Calculated properties

rock-salt PbS, +1.6% strain applied along the [001] axis by GW (G₀W₀@PBEsol) => calculated band gap 0.8 eV; vs lab value: unstrained PbS (NaCl type, Fm-3m): band gap = 0.42 eV
Ca3NP (space group Pm-3m, #221) by MACE-MPA-0 (machine-learned potential) => shear modulus (Hill average) 47.95 GPa, Young's modulus (Hill average) 116.8 GPa, elastic constant C11 134.0 GPa, elastic constant C12 36.80 GPa, elastic constant C44 47.51 GPa, Poisson's ratio (Hill average) 0.219
PbSbS2Br (space group C2/m, #12), +2% strain applied along the [100] axis by PBEsol => lattice constant a 13.97 Å, lattice constant b 3.958 Å, lattice constant c 10.05 Å, density 5.651 g/cm³, mean distance to the nearest neighbour 2.717 Å, shortest distance from Pb to its first shell of neighbours 2.909 Å
hafnium niobium carbide (HfNbC2) (space group P4/mmm, #123), (100)-plane biaxial strain: -0.8% by r2SCAN => density of states within about 0.2 eV of the Fermi level 0.278 states/eV per atom, mean Fermi velocity 7.610 10⁵ m/s, energy relative to the unstrained cell 3.145 meV/atom, mean in-plane stress, positive in tension -5.194 GPa
alpha-quartz SiO2, uniaxial [1-100] strain of +3%, laterally clamped by WC => calculated band gap 5.7 eV; vs lab value: unstrained SiO2 (quartz, P3121): band gap = 9.0 eV (approximate)
ZrGeO4 (space group P-4m2, #115) by WC => volume 11 Å³/atom; vs lab value: ZrGeO4 (I41/a): volume = 10.41 Å³/atom (diffraction)
Hf2GeSiO8 (space group I-4, #82), (110)-plane biaxial strain: -1.2% by PBEsol => volume 10 Å³/atom
MnFePt6 intermetallic (space group P4/mmm, #123), (001)-plane biaxial strain: +2% by PBE => strain normal to the (001) plane -2.321 %
zinc-blende NbN by PW91 (remark: doubtful: it includes the strain energy of another functional's geometry) => energy relative to the P63/mmc structure 392.1 meV/atom
cobalt vanadium molybdenum oxide (Co2VMoO8) (space group C2/m, #12) by r2SCAN => net magnetic moment 0.1 μB/atom
BaS2 (space group Cmce) by SevenNet-l3i5+D3(BJ) (machine-learned potential) => volume 30 Å³/atom; vs lab value: BaS2 (C2/c): volume = 29.04 Å³/atom (diffraction)
InAlGaN3 (space group Cm) by HSE06@PBE => calculated smallest direct gap 2.274 eV
rhodium boride (Rh5B4) (space group P63/mmc, #194), -0.5% strain applied along the [11-20] axis by PBEsol (remark: doubtful) => density of states within about 0.4 eV of the Fermi level 0.327 states/eV per atom
magnesium tin oxide (MgSn3O4) (space group P4mm, #99), at 1.5 gigapascals by HSE06@PBE => calculated smallest direct gap 2.429 eV
NbRu (space group P4/mmm), +1% uniaxial strain along [110], other dimensions held by SevenNet-0 (machine-learned potential) (remark: without LO-TO splitting) => highest zone-center phonon frequency 36 cm-1
scandium indium gallium nitride (Sc3In2GaN6) (space group R3, #146) by HSE06 => calculated band gap 2.6 eV
Ge3Si3N8 (space group C2, #5) by PBEsol (remark: doubtful) => hole mass (harmonic mean over directions) 1.350 m_e
sodium lutetium silver antimonide (NaLuAg8Sb4) (space group C2/m, #12) by PET-OMAD-S (machine-learned potential) => shear modulus (Hill average) 14.84 GPa, Young's modulus (Hill average) 41.40 GPa
B1 YN, -1.5% strain applied along the [110] axis by PBEsol => density 6.021 g/cm³, mean distance to the nearest neighbour 2.414 Å, shortest distance from N to its first shell of neighbours 2.414 Å, longest distance from N to its first shell of neighbours 2.435 Å, mean transverse strain 0.307 %; vs lab value: unstrained YN (Fm-3m): density = 5.9 g/cm³
nickel telluride (NiTe), 2D slab by PBE => lattice constant a 3.883 Å, mean distance to the nearest neighbour 2.507 Å, height between the outermost atoms 3.650 Å, shortest distance from Te to its first shell of neighbours 2.507 Å, longest distance from Te to its first shell of neighbours 2.527 Å
CuC5N3H4S (space group P21, #4) by PBE+D3 => volume 12 Å³/atom; vs lab value: volume = 12.08 Å³/atom (293 K, diffraction)
L12 PdAu3 (space group Pm-3m, #221) by SevenNet-l3i5 (machine-learned potential) => shear modulus (Hill average) 27.56 GPa, Young's modulus (Hill average) 77.99 GPa, elastic constant C11 174.7 GPa, elastic constant C12 141.5 GPa, elastic constant C44 38.69 GPa, Poisson's ratio (Hill average) 0.415
Ga3P2As (space group P3m1, #156) by LDA => elastic constant C33 174.2 GPa, elastic constant C44 46.31 GPa
scandium aluminum nitride (Sc5AlN6) (space group Cm, #8) by LDA => hole mass (harmonic mean over directions) 0.366 m_e
Sc3GaO6 (space group R3), +1.5% biaxial strain in the (11-20) plane by PBEsol0 => calculated band gap 6.7 eV
ScHS2 (space group Cmc21) by PET-OMat-S+D3(BJ) (machine-learned potential) => volume 19 Å³/atom
VPtSe2Te2 (space group P2/m, #10) by PW91 => density of states within about 0.2 eV of the Fermi level 0.580 states/eV per atom, spin polarisation near the Fermi level 44.42 %, largest spin moment on one atom 1.463 μB
sodium manganese niobium oxide (Na2MnNb2O7) (space group Cmcm, #63) by PBE+U => lattice constant a 19.83 Å, lattice constant b 5.459 Å, lattice constant c 5.732 Å
indium gallium aluminum phosphide (In2GaAlP4) (space group Cm, #8), (001)-plane biaxial strain: -3% by HSEsol => calculated band gap 1.8 eV; vs lab value: unstrained Al0.25Ga0.25In0.5P (alloy, F-43m): band gap = 2.25 eV (disordered alloy, at direct-indirect crossover composition)
MgZnSSe (space group P3m1, #156) by r2SCAN => mean electron effective mass 0.21 m_e
Sr2TiCoO6 (space group P4/mmm), +4.5% uniaxial strain along [001] by LDA (remark: doubtful: the k-mesh, or the interpolation on it, may be too coarse) => net magnetic moment 0.2 μB/atom
FeZrPTe2, 2D slab by PBEsol (remark: doubtful) => density of states within about 0.2 eV of the Fermi level 0.518 states/eV per atom